strontium manganese nickel arsenide SrMnNiAs2 in I-4m2, Fe substitutional on Mn, site fraction 1/5 by DFT (PBEsol) => substitution energy E_sub 0.2 eV
Al2As2GaP in Immm by DFT (PBEsol) => formation enthalpy -0.2 eV/atom
CaPd2NiGa4 in R-3m, (10-10) surface, 6.0 Å film by hybrid DFT (HSE06) (remark: doubtful: it includes the strain energy of another functional's geometry) => specific surface energy 1.2 J m-2
tantalum niobium germanide TaNb2Ge2 in P4/mbm by DFT (r2SCAN) => electronic density of states near the Fermi level (within about 0.4 eV) 0.506 states/eV per atom
Hf4Nb2Al3C3 in C2/c, Zn substituting for Al (site 2 of 2), 1 in 6 by PET-OMAD-S (machine-learned potential) => substitution energy E_sub 0.5 eV
CuC2NH2Br, Te substituting for Br in a sheet, 16.7% Te by HISS => calculated occupied-unoccupied gap 1.204 eV, net μ_spin per cell 1 μ_B, largest single-site spin moment (m_max) 0.329 μ_B
CGaMo2 MAX phase, Mg substitutional on Ga, site fraction 1/8 by DFT (r2SCAN) => lattice parameter a 3.050 Å, lattice constant c 13.23 Å, mean dopant-site bond length (CN = 12) 2.953 Å, change in cell volume per atom 0.368 %
Ag3TaSe2Te2 in Cmm2, neutral Ta vacancy, 32-atom cell by HISS (remark: doubtful: the moment doesn't fit the electron count, so bands are partly filled on this k-mesh) => calculated maximum gap around the Fermi energy 0.975 eV, calculated occupied-unoccupied gap 0.000 eV, net μ_spin per cell 2.252 μ_B, largest single-site spin moment (m_max) 0.564 μ_B
Rb3O4F in I4/mmm, (110) surface, 11.4 Å film by OFR2 => E_vac − EF 3.5 eV
ordered K0.5Na0.5LiS in P4mm, Ba substitutional on K, site fraction 1/4 by r2SCAN+D3(BJ) => substitution energy E_sub 0.7 eV
Zr2TaFe intermetallic, slab model of the (110) surface, ≈9 Å thick, Fe → Co substitution at the outermost Fe sites by DFT (PBEsol) => mean distance to the closest neighbouring atom 2.599 Å, thickness d from the bottommost to the topmost atom 6.703 Å, substituent–host nearest-neighbor distance in the film 2.456 Å
ordered Cd0.2Zn0.8O in I-4 by Hartree-Fock => energy at which optical absorption first reaches 10 per micrometre 10.42 eV, reflectance (589 nm) 4.936 %, n(589 nm) 1.571, k (589 nm) 0.000, n(193 nm) 1.641, k (193 nm) 0.000
Pd5Ag intermetallic, slab model of the (010) surface, ≈12 Å thick, Pd → Au substitution at the outermost Pd sites by hybrid DFT (HSE06) => calculated energy band gap 0.0 eV
Cl2Hg3Te2 in I213, I substitutional on Te, site fraction 1/8 by r2SCAN+D4 (remark: doubtful) => substitution energy E_sub 0.8 eV
zirconium iridium silicide ZrIr2Si, slab model of the (001) surface, slab thickness of about 10 Å, indexed in the ordered cell, Ir atoms nearest the surface replaced with Co by MS-PBEl => calculated energy band gap 0.0 eV
thallium manganese aluminum fluoride TlMnAlF6 in P312 by hybrid DFT (HSE06) => calculated maximum gap around the Fermi energy 5.369 eV, calculated occupied-unoccupied gap 5.369 eV, largest single-site spin moment (m_max) 4.475 μ_B
CNNbTi in P-6m2, neutral antisite N on the C sublattice (next to 4 Nb and 1 Ti), 36-atom simulation cell by r2SCAN+SOC => electronic density of states near the Fermi level (within about 0.4 eV) 0.475 states/eV per atom
Rh2Co3 intermetallic in I4/mmm, (101) slab, 7.7 Å thick by DFT (r2SCAN) => electronic density of states near the Fermi level (within about 0.2 eV) 1.107 states/eV per atom, spin polarisation of the electronic states near the Fermi level -46.11 %, largest single-site spin moment (m_max) 2.088 μ_B
stannite Cu2GeHgTe4 in I-42m by WC => formation enthalpy 0.0 eV/atom
manganese iron silicide Mn3FeSi4 in R3, Au substitutional on Fe, site fraction 1/4 by DFT (PBEsol) => lattice parameter a 6.344 Å, lattice constant c 7.772 Å, mean dopant-site bond length (CN = 13) 2.653 Å, change in cell volume per atom 2.379 %
Ca2SCl2 in R-3m by DFT (PBEsol) => electron effective mass m* 0.84 mₑ
americium(III) chloride in P63/m, neutral interstitial O, 24-atom simulation cell by DFT (PBEsol) (remark: doubtful) => electronic density of states near the Fermi level (within about 0.4 eV) 1.614 states/eV per atom, spin polarisation of the electronic states near the Fermi level 100 %, net μ_spin per cell 34 μ_B
hafnium tantalum silicide HfTa4Si3 in I4/mcm, (101) slab, 9.0 Å thick by optB88-vdW (remark: doubtful: it includes the strain energy of another functional's geometry) => specific surface energy 2.1 J m-2
tantalum vanadium iron phosphide Ta3VFe4P4 in Pm by PET-OMat-S (machine-learned potential) => modulus of rigidity (Hill average) 137.3 GPa, VRH Young's modulus 348.6 GPa, highest phonon frequency at q = 0 for the cell used in the calculation 443.2 cm⁻¹, ΔE_mix vs. Pnma VFeP and Pnma TaFeP 3.894 meV per atom, Poisson's ratio νH in the Hill approximation 0.269, longitudinal wave speed cL in a polycrystal 6.434 km/s
MnO5Se2 in C2/c by PBEsol+DMFT => maximum PM-phase persistent d-shell moment 4.859 μ_B, maximum equal-time d-shell moment 4.873 μ_B
strontium titanate (010) in P21/m, 5.8 Å thick by TM => ionization potential 5.1 eV; vs experiment: SrTiO3 (cubic perovskite, Pm-3m): ionisation energy 7.5 eV ((001) face, photoelectron spectroscopy)
IrCuAl2 intermetallic in Cmme, neutral antisite Al on the Ir sublattice, relative to the pure elements, supercell of 32 atoms by MS-B86bl (remark: doubtful: it includes the strain energy of another functional's geometry) => formation enthalpy 4.3 eV
Mg3S2Se in Cc, neutral Se-on-S antisite (site 2 of 2), 72-atom cell, from the pure elements by r2SCAN+D3(BJ) (remark: doubtful: it includes the strain energy of another functional's geometry) => formation enthalpy 0.5 eV
LuNi4Cd intermetallic in F-43m by DFT (r2SCAN) => electronic density of states near the Fermi level (within about 0.4 eV) 0.792 states/eV per atom
AlB2N2P (100) in I-4m2, 8.9 Å thick by DFT (r2SCAN) => ionization potential 4.5 eV
TaRh5Ga4 intermetallic in P4/mmm by hybrid DFT (HSE06) => calculated energy band gap 0.0 eV
FeC6N6H8O2 in C2/m, S substitutional on O, site fraction 1/4 by DFT (LDA) => net μ_spin per cell 8 μ_B, largest single-site spin moment (m_max) 3.476 μ_B